compound & space group & system & method & remark & result & measured \\
\hline
low cristobalite (silica) & - & (100) facet, slab thickness = 10.2 Å & LAK & doubtful: it includes the strain energy of another functional's geometry & surface energy σ 2.17 J/m2 & SiO2 (amorphous): mean surface energy 0.259 J/m² (296 K, surface in air, HF solution calorimetry) \\
W2Mo2TeS3Se4 & Pm & - & optB88-vdW & doubtful: it includes the strain energy of another functional's geometry & formation enthalpy -0.68 eV per atom & - \\
alpha-Sr2CrO4 & I4/mmm & (001) surface, 19.1 Å film & WC & doubtful: it includes the strain energy of another functional's geometry & surface energy σ 0.65 J/m2 & - \\
BST50 & Fm-3m & - & PET-OMAD-S (machine-learned potential) & - & volume 12.2 Å³ per atom & - \\
A-lanthanum oxide & - & neutral La vacancy, periodic cell with 30 atoms & DFT-PBEsol & - & mean outward displacement of first-shell atoms from the defect site 0.330 Å; max. displacement of host atoms 0.901 Å & - \\
WMo2 & P-3m1 & - & DFT (r2SCAN) & - & density of states within about 0.2 eV of the Fermi energy 0.497 states/eV per atom; avg. Fermi velocity vF 8.125 10⁵ m/s & - \\
NaLi2Rh3O6 & C2/m & - & DFT-PBE & doubtful & electron band mass 1.98 m0 & - \\
SnSiS2Te2 & Pm & - & r2SCAN+rVV10 & - & calculated band gap Eg 0.00 eV & - \\
hcp Zn & P63/mmc & (0001) surface, 11.6 Å film & revPBE & - & density of states within about 0.2 eV of the Fermi energy 0.190 states/eV per atom & - \\
NiAl2 & P-3m1 & neutral Ni vacancy, supercell of 27 atoms, under nickel-rich conditions & DFT-PBEsol & - & formation enthalpy 1.65 eV & - \\
SnGeSi4O12 & C2 & - & rigid-ion Morse (force field) & - & incompressibility 26 GPa & - \\
NaAgGeS3 & P21 & - & rSCAN & - & orientationally averaged effective hole mass (harmonic average) 1.258 m0 & - \\
SnPbSi4Ge6 & Cm & - & DFT (LDA) & doubtful: it includes the strain energy of another functional's geometry & formation enthalpy 0.09 eV per atom & - \\
ZrTiO4 & Pc & - & DFT-PBEsol & - & unit-cell edge length a 4.948 Å; lattice constant b 4.953 Å; lattice parameter c 5.340 Å & - \\
pyrite palladium diselenide & - & (100) facet, slab thickness = 6.2 Å & DFT (LDA) & - & work function φ 5.21 eV & PdSe2 (puckered pentagonal layered, Pbca): work function 4.88 eV (film, 20 layers, Kelvin probe force microscopy) \\
Cs2SiF6 & Fm-3m & (110) surface, 9.4 Å film & PET-OMAD-S (machine-learned potential) & - & surface energy σ 0.15 J/m2 & - \\